{"formula": "GST124 (GeSb2Te4)", "sg": "R3m", "case": "freestanding sheet, 1 layer", "xc": "optB88-vdW", "calculated band gap [eV]": 0.38}
{"formula": "scandium aluminate (ScAlO3)", "sg": "C2/m", "case": "(001) surface, 19.2 Å film", "xc": "RPBE", "electron affinity (EA) [eV]": 1.95}
{"formula": "(11-20) Zn2SSe surface", "sg": "R3m", "case": "5.8 Å film", "xc": "DFT (PBE)", "ionization potential (IP) [eV]": 5.78}
{"formula": "PdTa2S4Se2", "sg": "Cm", "case": "freestanding sheet, 1 layer", "xc": "DFT (PBEsol)", "remark": "doubtful", "E_vac − E_F [eV]": 5.44}
{"formula": "TiSn2S6", "sg": "C2/m", "xc": "PET-MAD-S 1.6+D3(BJ) (machine-learned potential)", "remark": "without LO-TO splitting", "highest optical phonon frequency at Γ [cm^-1]": 367}
{"formula": "HfZrS2Se2", "sg": "P-3m1", "case": "chlorine on the selenium site, 1 in 8", "xc": "r²SCAN+D3(BJ)", "calculated max. energy gap near E_F [eV]": 0.873, "calculated electronic gap between occupied and empty levels [eV]": 0.000}
{"formula": "perovskite potassium magnesium fluoride", "sg": "Pm-3m", "case": "neutral fluorine monovacancy, 40-atom cell", "xc": "DFT (PBEsol)", "average nearest-neighbor outward relaxation at the defect site [Å]": 0.008, "maximum atomic displacement in the host lattice [Å]": 0.037}
{"formula": "Co", "case": "(111) film, about 8 Å thick, with Ru for the outermost Co", "xc": "DFT (PBE)", "E_vac − E_F [eV]": 5.20}
{"formula": "cadmium chloride (CdCl2)", "sg": "R-3m", "case": "freestanding sheet, 3 layers", "xc": "PBE+D3(BJ)", "remark": "doubtful", "hole eff. mass (directional harmonic avg.) [mₑ]": 4.734}
{"formula": "Cd2TeSe", "sg": "P-4m2", "case": "neutral tellurium monovacancy, 32-atom cell, from the pure elements", "xc": "PET-OMat-S (machine-learned potential)", "E_form [eV]": 2.23}
{"formula": "monoclinic InSe", "sg": "C2/m", "case": "sheet, 4 layers", "expt.": "InSe (layered, R3m): electron affinity 4.45 eV (few layers)", "xc": "DFT (LDA)", "electron affinity (EA) [eV]": 4.46}
{"formula": "NaSnS2", "sg": "R-3m", "case": "(11-20) surface, 5.8 Å film", "xc": "DFT (PBE)", "density of electronic states g(E) within roughly 0.2 eV on either side of the Fermi level [states/eV per atom]": 0.323}